GaS (gallium(II) sulfide) (space group R$\bar{3}$m, No. 166), -2% uniaxial strain parallel to [11$\bar{2}$0]
functional: HSE06+D3(BJ)
computed smallest direct gap: 2.815 eV
lab value: GaS (3-layer polytype, R-3m): band gap 2.55 eV (film, room-temperature photoluminescence)

MgZnO2 (space group R-3m), +1.6% uniaxial strain along [0001], other dimensions held
functional: r2SCAN meta-GGA
computed smallest direct gap: 2.818 eV
lab value: MgZnO2 (alloy, P63mc): band gap 4.5 eV (film)

MgV$_2$O$_6$ (magnesium metavanadate) (space group C2/m, No. 12), (001) in-plane biaxial strain of -1.6%
functional: DD-r2SCANH
remark: doubtful: this method may have relaxed the cell to another structure than the given one
computed smallest direct gap: 5.451 eV

LaVO4 (space group I41/a), at 1.5 GPa
functional: HSE06 hybrid DFT
computed smallest direct gap: 4.820 eV